Calculated properties

YLi2RbCl6 in R-3, #148, at 4 GPa by DFT (PBEsol) → average volume per atom 24.0 Å³/atom
Ta2HfO4 in I41/amd, #141 by r2SCAN+D3(BJ) → average volume per atom 10.9 Å³/atom
SnMgPb2Se4 in P2/m, #10, uniaxially strained by +2.25% along [010] by CHGNet 0.3.0 (machine-learned potential) → average volume per atom 27.2 Å³/atom
CuMoNbTi in F-43m, #216, ε_biax = -1% in the (001) plane by r2SCAN meta-GGA → average volume per atom 15.4 Å³/atom
KErS2 in R-3m by SevenNet-0 (machine-learned potential) (remark: not the ground state) → average volume per atom 25.8 Å³/atom; vs experiment: volume = 25.17 Å³/atom (296 K, diffraction)
GaIn5P5As in P3m1, #156 by GFN1-xTB (tight binding) → average volume per atom 26.0 Å³/atom
GaAl4N5 in Immm, #71, ε_biax = -3.6% in the (001) plane by PET-OMAD-S+D3(BJ) (machine-learned potential) → average volume per atom 7.9 Å³/atom
Mg5O2Te3 in I-4m2, #119 by r2SCAN meta-GGA → average volume per atom 22.5 Å³/atom